Computed values

* α-Ga2O3, +2.4% biaxial strain in the (10-10) plane, other dimensions held: HSE06+BSE real part of the complex refractive index at 589 nm with excitonic effects 2.057; vs observed: Ga2O3 (R-3c): refractive index = 2.01 (film, 269 nm, at 633 nm, spectroscopic ellipsometry)
* GaMg2BaO4F (space group I4/mcm): HSE06+BSE real part of the complex refractive index at 589 nm with excitonic effects 1.927
* AlGa2N3 (space group P3m1), +2% biaxial strain in the (0001) plane: G0W0+BSE real part of the complex refractive index at 589 nm with excitonic effects 2.249
* AlYLa2O6 (space group I4/m): HSE06+BSE real part of the complex refractive index at 589 nm with excitonic effects 2.110